1. rhombohedral HgSe2Zn (space group R3m): DFT (PBE) unit-cell parameter a 4.229 angstrom, cell length c 20.89 angstrom, density ρ 6.526 g/cm^3, average nearest-neighbor distance ⟨dNN⟩ 2.541 angstrom, avg. distance from Hg to its 4 NNs 2.672 angstrom
2. trigonal NbS3SeW (space group P3m1): PBE+D3(BJ) unit-cell parameter a 3.260 angstrom, cell length c 12.13 angstrom
3. rhombohedral Bi2MnTe4 (space group R-3m): PBE+D3(BJ) unit-cell parameter a 4.271 angstrom, cell length c 40.30 angstrom [experimental value: a = 4.334, c = 40.931 Å (room-temperature powder XRD)]
4. 2H-tin(IV) sulfide: r²SCAN+D3(BJ) unit-cell parameter a 3.658 angstrom, cell length c 5.943 angstrom [experimental value: a = 3.646, c = 5.88 Å (CdI2 type)]
5. hexagonal Cu6GaSn (space group P-6m2), Zn(Ga) center, 1 of 6 replaced: DFT (r2SCAN) unit-cell parameter a 5.331 angstrom, cell length c 4.252 angstrom, average nearest-neighbor distance at the 12-coordinate dopant site 2.645 angstrom, relative change in volume per atom -0.199 %
6. orthorhombic N5Ti4Zr (space group Immm): DFT (r2SCAN) unit-cell parameter a 3.051 angstrom, b lattice parameter 4.336 angstrom, cell length c 15.26 angstrom
7. palladium (Pd): DFT (r2SCAN) unit-cell parameter a 3.907 angstrom, density ρ 11.85 g/cm^3, average nearest-neighbor distance ⟨dNN⟩ 2.763 angstrom, shortest interatomic distance 2.763 angstrom [experimental value: a = 3.89 Å (fcc), density 12 g/cm³ (cubic, 293 K)]
8. cubic C3Hf4N (space group Pm-3m): DFT-LDA unit-cell parameter a 4.551 angstrom